{"compound": "Mn2FeCo3Ni6", "space_group": "No. 25", "system": "ε_biax = +1.6% in the (001) plane", "method": "DFT (r2SCAN)", "electronic DOS in a window of about ±0.4 eV centered on the Fermi energy [states/eV per atom]": 0.676, "spin polarisation of the electronic states near the Fermi level [%]": -52.29, "maximum spin magnetic moment on a single atom [Bohr magnetons]": 3.552}
{"compound": "Si2GeSn", "space_group": "No. 160", "method": "DFT (PBEsol)", "lowest optical phonon frequency at Γ (imaginary shown as negative) [cm^-1]": 66.32}
{"compound": "Sc4InN5", "space_group": "No. 166", "method": "DFT (LDA)", "computed minimum direct energy gap [eV]": 1.297}
{"compound": "wurtzite GaN", "method": "GW (G0W0@PBE)", "computed minimum direct energy gap [eV]": 2.616, "expt.": "band gap 3.4 eV (wurtzite, at Γ)"}
{"compound": "PtCu3", "space_group": "No. 12", "system": "ε_biax = -0.75% in the (100) plane", "method": "MEAM (force field)", "volume [Å3/atom]": 12.7}
{"compound": "W3Mo5N8", "space_group": "No. 164", "system": "ε_biax = -1% in the (0001) plane", "method": "DFT (r2SCAN)", "volume [Å3/atom]": 9.9}
{"compound": "cubic perovskite PbSnO3", "space_group": "No. 221", "system": "uniaxial strain ∥ [001]: +2%, transverse dimensions constant", "method": "DFT (PBEsol)", "mean nearest-neighbour (NN) spacing [angstrom]": 2.215, "minimum distance from Sn to its nearest neighbors [angstrom]": 2.038, "longest center-to-vertex distance in the Sn coordination polyhedron [angstrom]": 2.078}
{"compound": "NiFe", "space_group": "No. 59", "system": "ε_biax = -1% in the (001) plane", "method": "DFT (LDA)", "net magnetic moment μ [μ_B/atom]": 1.53, "expt.": "unstrained NiFe (alloy, Fm-3m): saturation moment per atom 1.64 μB (magnetic induction)"}
{"compound": "TiZrSi4", "space_group": "No. 38", "method": "DFT (LDA)", "volume [Å3/atom]": 14.9}
{"compound": "Ga4P2AsSb", "space_group": "I-4", "system": "-0.8% biaxial strain in the (110) plane", "method": "HSE06@PBE", "computed minimum direct energy gap [eV]": 1.437}
{"compound": "WMo2GeSi5", "space_group": "No. 8", "system": "uniaxial strain ∥ [010]: -1.2%", "method": "DFT (LDA)", "electronic DOS in a window of about ±0.2 eV centered on the Fermi energy [states/eV per atom]": 0.097}
{"compound": "lonsdaleite (C)", "space_group": "No. 194", "method": "DFT (LDA)", "computed energy band gap [eV]": 3.02, "expt.": "C (diamond, Fd-3m): band gap 5.47 eV (300 K)"}